Computed values

Compound; Space group; System; Theory; Remark; Result; measured
W2VSe4Te2; P3m1, trigonal; -; hybrid DFT (HSE06); -; maximum spin magnetic moment on a single atom 1.309 μ_B; -
DyYV2O8; I-4m2, tetragonal; -; PBEsol+SOC; -; "maximum spin magnetic moment on a single atom 4.772 μ_B; maximum absolute site-resolved orbital moment m_orb 2.730 μ_B; energy of mixing ΔE_mix (reference states: YVO4 and DyVO4, both in space group I41/amd) 1.902 meV per atom"; -
Ni5Au; P4/mmm, tetragonal; -; hybrid DFT (HSE06); -; maximum spin magnetic moment on a single atom 1.117 μ_B; -
VMoF6; R-3, rhombohedral; [11-20] axis strained by +2.25%, remaining dimensions unchanged; hybrid DFT (HSE06); -; "maximum spin magnetic moment on a single atom 1.997 μ_B; energy relative to the unstrained structure 1.255 meV per atom; uniaxial stress σ (positive in tension) 1.292 GPa"; -
K2NiF4-type Sr2MnO4; -; -; r2SCAN-L; not the ground state; maximum spin magnetic moment on a single atom 2.595 μ_B; ordered moment = 2.42 μB (K2NiF4 type, for Mn, along c, neutron diffraction)
Ba2LaRuO6; R-3, rhombohedral; (0001) plane strained biaxially by -1.5%; DFT (PBEsol); not the ground state; "maximum spin magnetic moment on a single atom 1.659 μ_B; energy relative to the unstrained structure 3.741 meV per atom; mean in-plane normal stress in the tension-positive convention -2.474 GPa"; unstrained Ba2LaRuO6 (P-1): ordered moment = 1.96 μB (powder, for Ru, neutron diffraction)
MnC2N2S2; P-1, triclinic; -; r2SCAN+rVV10; -; maximum spin magnetic moment on a single atom 4.150 μ_B; MnC2N2S2 (C2/m): ordered moment = 4.02 μB (for Mn, at 1.5 K, by neutron diffraction, on a powder)
Cs3CuF6; P-1, triclinic; -; LDA+U; -; maximum spin magnetic moment on a single atom 1.089 μ_B; -